Simulation summary

Measurements on unstrained Cu2GeS3 (Cc) find a band gap of 1.65 eV (powder, 295 K, quantum-efficiency edge). We ran HISS on monoclinic Cu2GeS3 [Cc] (+1.5% biaxial strain in the (001) plane, other dimensions held) and found that its calculated lowest direct band-gap energy E<sub>dir</sub> is 1.957 eV, its total energy per atom referenced to zero strain is 4.607 meV/atom and its average of the two in-plane principal stresses (tension taken as positive) is 2.567 GPa.
We ran HSEsol on trigonal In<sub>4</sub>Ga<sub>2</sub>P<sub>3</sub>As<sub>3</sub> [P3m1] and found that its calculated lowest direct band-gap energy E<sub>dir</sub> is 0.683 eV.
When rhombohedral magnesium tin selenide MgSnSe<sub>2</sub> [R-3m] is calculated with r²SCAN0, the calculated lowest direct band-gap energy E<sub>dir</sub> is 1.666 eV.
We ran r²SCAN+rVV10 on monoclinic KGaSSe [C2/m] and found that its calculated lowest direct band-gap energy E<sub>dir</sub> is 1.830 eV.
When trigonal Ba<sub>3</sub>S<sub>2</sub>Se [P-3m1] is calculated with GLLB-SC, the calculated lowest direct band-gap energy E<sub>dir</sub> is 4.418 eV.
When trigonal indium aluminum phosphide In<sub>5</sub>AlP<sub>6</sub> [P3m1] is calculated with M06, the calculated lowest direct band-gap energy E<sub>dir</sub> is 1.942 eV.
We ran r2SCAN on tetragonal Cd<sub>2</sub>SnGeP<sub>4</sub> [I-4] (+1.2% biaxial strain in the (100) plane) and found that its calculated lowest direct band-gap energy E<sub>dir</sub> is 0.959 eV.
When hexagonal strontium silver phosphide SrAgP [P6<sub>3</sub>/mmc] (on the lattice of BaAgP) is calculated with PBE0, the calculated lowest direct band-gap energy E<sub>dir</sub> is 1.012 eV.
When rhombohedral ZnCd<sub>3</sub>Te<sub>3</sub>Se [R3m] is calculated with PBEsol0, the calculated lowest direct band-gap energy E<sub>dir</sub> is 1.997 eV.
When orthorhombic Al<sub>2</sub>PSb [Pmc2<sub>1</sub>] (+0.5% biaxial strain in the (001) plane) is calculated with r2SCAN, the calculated lowest direct band-gap energy E<sub>dir</sub> is 1.159 eV.
We ran HSE06 on tetragonal scandium indium nitride Sc<sub>7</sub>InN<sub>8</sub> [P4/mmm] and found that its calculated lowest direct band-gap energy E<sub>dir</sub> is 1.058 eV.
We ran MVS on BaIn2TeSe3 [C2] and found that its calculated lowest direct band-gap energy E<sub>dir</sub> is 2.797 eV.
We ran HSE06 on rhombohedral strontium calcium bismuth oxide SrCaBi<sub>2</sub>O<sub>6</sub> [R3] (-2.25% biaxial strain in the (10-10) plane) and found that its calculated lowest direct band-gap energy E<sub>dir</sub> is 3.721 eV, its total energy per atom referenced to zero strain is 6.680 meV/atom and its average of the two in-plane principal stresses (tension taken as positive) is -3.205 GPa.
When TiAuGa [F-43m] (-3.6% biaxial strain in the (001) plane, other dimensions held) is calculated with PBEsol, the calculated lowest direct band-gap energy E<sub>dir</sub> is 0.873 eV.
As measured, unstrained Ga0.5In0.5P (alloy, F-43m) has a band gap of 1.9 eV (298 K, direct, random alloy (disordered Ga/In)). When rhombohedral indium gallium phosphide InGaP<sub>2</sub> [R3m] (on the lattice of InGaAs2) is calculated with HISS, the calculated lowest direct band-gap energy E<sub>dir</sub> is 1.411 eV.
When BaCN2 [R-3m] is calculated with GLLB-SC, the calculated lowest direct band-gap energy E<sub>dir</sub> is 6.821 eV.
When BaVBiO6 [P312] is calculated with evGW0@PBEsol, the calculated lowest direct band-gap energy E<sub>dir</sub> is 2.613 eV.
When orthorhombic Zn<sub>2</sub>PN<sub>3</sub> [Cmc2<sub>1</sub>] (+2% biaxial strain in the (010) plane, other dimensions held) is calculated with HSE06, the calculated lowest direct band-gap energy E<sub>dir</sub> is 4.676 eV.
We ran HSE06 on monoclinic Cd<sub>6</sub>S<sub>5</sub>Se [C2/m] and found that its calculated lowest direct band-gap energy E<sub>dir</sub> is 0.946 eV.
We ran HSE06 on monoclinic AlB<sub>3</sub>N<sub>4</sub> [Pm] (-1.5% uniaxial strain along [001]) and found that its calculated lowest direct band-gap energy E<sub>dir</sub> is 5.015 eV.
In the lab, unstrained MgTa2O6 (P42/mnm) shows a band gap of 4.28 eV (absorption edge in optical transmission). We ran HSE06 on tetragonal magnesium tantalum oxide MgTa<sub>2</sub>O<sub>6</sub> [P4<sub>2</sub>/mnm] (+3% biaxial strain in the (001) plane, other dimensions held) and found that its calculated lowest direct band-gap energy E<sub>dir</sub> is 4.239 eV.
When LaNaOSe [P4/nmm] (on the lattice of LaAgOSe) is calculated with DD-RSH-CAM, the calculated lowest direct band-gap energy E<sub>dir</sub> is 4.493 eV.
When monoclinic AlGa<sub>2</sub>P<sub>2</sub>Sb [Cm] (-2% biaxial strain in the (100) plane) is calculated with r2SCAN, the calculated lowest direct band-gap energy E<sub>dir</sub> is 0.850 eV.
We ran LAK on rhombohedral Pb<sub>3</sub>SiO<sub>8</sub> [R-3] (remark: doubtful: the gap is so narrow that the bands may be crossed or inverted) and found that its calculated lowest direct band-gap energy E<sub>dir</sub> is 0.358 eV.
In experiments on ZnS0.4Se0.6 (alloy, F-43m), the band gap is 2.83 eV (film, optical transmittance). When orthorhombic Zn<sub>5</sub>S<sub>2</sub>Se<sub>3</sub> [Imm2] (-1.2% uniaxial strain along [010]) is calculated with r²SCAN50, the calculated lowest direct band-gap energy E<sub>dir</sub> is 5.326 eV.
When trigonal MgCd<sub>3</sub>SeTe<sub>3</sub> [P3m1] (+1.5% uniaxial strain along [11-20], other dimensions held) is calculated with HSEsol, the calculated lowest direct band-gap energy E<sub>dir</sub> is 1.319 eV, the total energy per atom referenced to zero strain is 1.467 meV/atom and the axial stress under uniaxial loading (tensile positive) is 0.958 GPa.
When trigonal MgZn<sub>2</sub>SSe<sub>2</sub> [P3m1] is calculated with LAK, the calculated lowest direct band-gap energy E<sub>dir</sub> is 1.257 eV.
When tetragonal PbTiO<sub>3</sub> (+1% uniaxial strain along [100]) is calculated with HSE06, the calculated lowest direct band-gap energy E<sub>dir</sub> is 3.980 eV.
When orthorhombic strontium cadmium antimonide Sr<sub>2</sub>CdSb<sub>2</sub> [Cmc2<sub>1</sub>] (+0.5% uniaxial strain along [001]) is calculated with revM11, the calculated lowest direct band-gap energy E<sub>dir</sub> is 5.119 eV.
When tetragonal cesium gold sulfide CsAuS<sub>2</sub> [P4/mbm] (on the lattice of RbAuS2) is calculated with HSE06, the calculated lowest direct band-gap energy E<sub>dir</sub> is 2.444 eV.
We ran HSE06+D3 on monoclinic CaN<sub>2</sub>Cl<sub>2</sub> [C2/m] (+0.8% biaxial strain in the (001) plane) and found that its calculated lowest direct band-gap energy E<sub>dir</sub> is 7.309 eV, its total energy per atom referenced to zero strain is 0.199 meV/atom and its average of the two in-plane principal stresses (tension taken as positive) is 0.295 GPa.
We ran DD-RSH-CAM on triclinic Pt<sub>2</sub>IBr<sub>3</sub> [P1] (-1% biaxial strain in the (001) plane) and found that its calculated lowest direct band-gap energy E<sub>dir</sub> is 3.021 eV.